Calculated properties

| compound | space group | case | functional | remark | result | observed |
|---|---|---|---|---|---|---|
| monoclinic ordered Ca₂SiSe₀.₅S₃.₅ | Pm | - | PBEsol | doubtful | electron band mass 0.94 m₀ | - |
| CaCdO2 | R-3m | - | r²SCAN | - | density ρ 5.688 g/cm3; mean distance to the closest neighbouring atom 2.376 Å; unit-cell edge length a 3.393 Å; unit-cell parameter c 16.20 Å; mean Ca-site bond distance (CN = 6) 2.372 Å | - |
| monoclinic Ag₂HgSiS₃Se | Cm | - | GW (G0W0 from PBE) | - | computed smallest valence-to-conduction band gap at the same k-point 1.163 eV | - |
| rhombohedral ordered TlGaSe₁.₅Te₀.₅ | R3m | (0001)-plane biaxial strain: +1.6% | r2SCAN+D3(BJ)-ATM | - | computed smallest valence-to-conduction band gap at the same k-point 0.353 eV | - |
| SiC | P3m1 | +1.5% biaxial strain in the (11-20) plane | PBEsol | - | average volume per atom 10.6 Å3/atom | unstrained SiC (R3m): volume = 10.33 Å³/atom (diffraction) |
| tetragonal Cs₂ZnO₂ | I4/mmm | - | HSE06 | - | computed E_gap 3.42 eV | - |
| tetragonal barium zirconate (BaZrO₃) | I4/mcm | - | HSE06+BSE | - | n at 589 nm including e–h interaction 2.239 | - |
| AlIn3P2AsSb | P1 | +1% uniaxial strain along [010] | r²SCAN | - | lowest Γ-point phonon frequency excluding acoustic modes (imaginary reported as negative) 60.94 cm⁻¹ | - |
| Ba3STe2 | P-3m1 | - | optB88-vdW | - | direction-averaged hole mass mh (harmonic mean) 0.443 m₀ | - |
| cubic Fr₂MnCl₆ | Fm-3m | - | r²SCAN | - | unit-cell edge length a 10.47 Å; density ρ 4.134 g/cm3; mean distance to the closest neighbouring atom 2.605 Å; avg. NN distance (Cl) 2.288 Å | - |
| HgCu4 | I4/m | -1% uniaxial strain along [110] | PBEsol | without LO-TO splitting | maximum zone-center phonon frequency (no LO-TO splitting) 205 cm⁻¹ | - |
| hexagonal Mn₂Ge | P6₃/mmc | strained +4.5% in shear between [0001] and [11-20] | MACE-MPA-0 (machine-learned potential) | - | lowest Γ-point phonon frequency excluding acoustic modes (imaginary reported as negative) -51.97 cm⁻¹ | - |